DFT results

Compound	Space group	Functional	Remark	Energy of formation [eV per atom]	measured
ordered In<sub>0.3</sub>Ga<sub>0.3</sub>Al<sub>0.4</sub>P<sub>0.6</sub>Sb<sub>0.4</sub>	Cm	DFT-r2SCAN	-	-0.33	-
Mg4ZnTe5	R-3m	r²SCAN+D4	-	-0.84	-
MnTe<sub>3</sub>	P2<sub>1</sub>/m	rev-vdW-DF2	-	-0.03	-
B<sub>2</sub>NP	Pmma	SCAN	doubtful: it includes the strain energy of another functional's geometry	-0.35	-
Sc<sub>3</sub>FeSn	Pm-3m	BLYP	-	-0.21	-
C<sub>12</sub>H<sub>4</sub>F<sub>4</sub>I<sub>2</sub>O<sub>2</sub>	P-1	r²SCAN+D4	doubtful: it includes the strain energy of another functional's geometry	-0.40	-
LaBiO<sub>2</sub>	R-3m	DFT-HSE06	doubtful: it includes the strain energy of another functional's geometry	-2.36	-
BaZrNi<sub>2</sub>Sb<sub>2</sub>	R3m	SevenNet-0 (machine-learned potential)	-	-0.71	-
CoPd<sub>2</sub>NiSi<sub>4</sub>	Pm	DFT-PBEsol	-	-0.58	-
Ti<sub>5</sub>Ag<sub>3</sub>Ga<sub>2</sub>	P3m1	DFT-r2SCAN	-	-0.03	-
CsRbAu6Se4	Cm	SevenNet-l3i5 (machine-learned potential)	-	-0.32	-
V2AlC	R-3m	DFT-r2SCAN	-	-0.52	V2AlC (P63/mmc): formation enthalpy -188 kJ/mol (give or take 0.037, at 298 K, from a reaction's equilibrium temperature)